Task: estimate the GFN1-xTB (tight binding) result for ordered In₀.₇₅Ga₀.₁₂₅Al₀.₁₂₅N [Pm].
Answer: softest optical mode frequency at q = 0 (negative if unstable) 48.06 cm⁻¹

Task: estimate the DFT-LDA result for Sr₂BiTaO₆ [R-3].
Answer: atomic volume 14 A^3/atom

Q: What does DFT (PBE) give for Ti₂N₂O [Cmc2₁] (remark: doubtful)?
A: The calculated energy band gap is 2.1 eV.

Task: estimate the BLYP result for AgCuAl₂ [P-6m2] (+2% biaxial strain parallel to (10-10)).
Answer: electronic DOS in a window of about ±0.2 eV centered on the Fermi energy 0.255 states/eV per atom

Q: What does r2SCAN meta-GGA give for ordered Sc₀.₅In₀.₅N [P4/mmm] (ε_[110] = +1.2%, uniaxial)?
A: The energy relative to the unstrained structure is 1.376 meV atom⁻¹ and the uniaxial normal stress (compression negative) is 2.996 GPa.

Task: estimate the PBE+D3(BJ) result for NbSeTe [P-6m2] (ordered P-6m2 structure with 35% unlike-atom pairs).
Answer: ρ 7.124 g/cm³, nearest-neighbor distance averaged over all atoms 2.677 Å, lattice parameter a 3.503 Å and length of lattice vector c 26.28 Å

Task: estimate the DFT (PBEsol) result for Ga3NPAs [Cm].
Answer: minimum first-shell distance around P 2.326 Å and d_max from P to its first coordination shell 2.376 Å

In the lab, InSb (F-43m) shows a volume of 34.12 Å³/atom (diffraction).
Task: estimate the DFT (PBE) result for wurtzite indium(III) antimonide [P6₃mc].
Answer: atomic volume 37 A^3/atom

Q: What does DFT (PBEsol) give for Fe₂Co₃Ni₃ [P4mm]?
A: The electronic DOS in a window of about ±0.2 eV centered on the Fermi energy is 0.792 states/eV per atom, the spin polarisation of the electronic states near the Fermi level is -55.79 % and the maximum site-projected spin moment is 2.668 μ_B.

Q: What does PBE+D3(BJ) give for PbSnAs₂ [R3m] (+1.6% biaxial strain parallel to (0001))?
A: The relative change in the (0001) interplanar spacing is -1.178 %.

Task: estimate the DFT (PBEsol) result for SiGe [R3m].
Answer: ρ 3.940 g/cm³, nearest-neighbor distance averaged over all atoms 2.396 Å, lattice parameter a 3.913 Å, length of lattice vector c 67.23 Å and average nearest-neighbor distance at the 4-coordinate Ge site 2.398 Å

Task: estimate the DFT (PBE) result for In₃N₂P [Cm].
Answer: atomic volume 19 A^3/atom

As measured, PbSnO3 (Fd-3m) at ambient pressure has a volume of 15.39 Å³/atom (diffraction).
Q: What does DFT (PBEsol) give for lead metastannate (PbSnO₃) [P4mm] (external pressure of 4 GPa)?
A: The atomic volume is 13 A^3/atom.

Task: estimate the DFT (PBE) result for K₂MnPI [Ima2] (+3% biaxial strain in (100), no Poisson relaxation) (remark: not the ground state; doubtful: the gap is so narrow that the bands may be inverted).
Answer: CBM effective mass 0.90 m₀

Q: What does PW91 give for Al₆PAs₅ [P3m1] (remark: doubtful: it includes the strain energy of another functional's geometry)?
A: The formation energy from the elements is -0.5 eV/atom.

Task: estimate the DFT (PBE) result for Cd3CSe [Pmmm].
Answer: ρ 6.461 g/cm³, nearest-neighbor distance averaged over all atoms 2.407 Å, lattice parameter a 3.894 Å, b-axis length 4.289 Å, length of lattice vector c 6.589 Å and average nearest-neighbor distance at the 4-coordinate Se site 2.762 Å